optB88-vdW predicts that In5RhCe (P4/mmm, No. 123) has a spin moment of Ce of 0.85 μB. As measured, it has an ordered moment of 0.59 μB (tetragonal HoCoGa5-type, single crystal, for Ce, neutron diffraction refinement).
DFT-r2SCAN predicts that xenotime YPO4 (I4_1/amd, No. 141) (remark: the highest of several in any direction) has a LO phonon at Γ of 1181 cm⁻¹.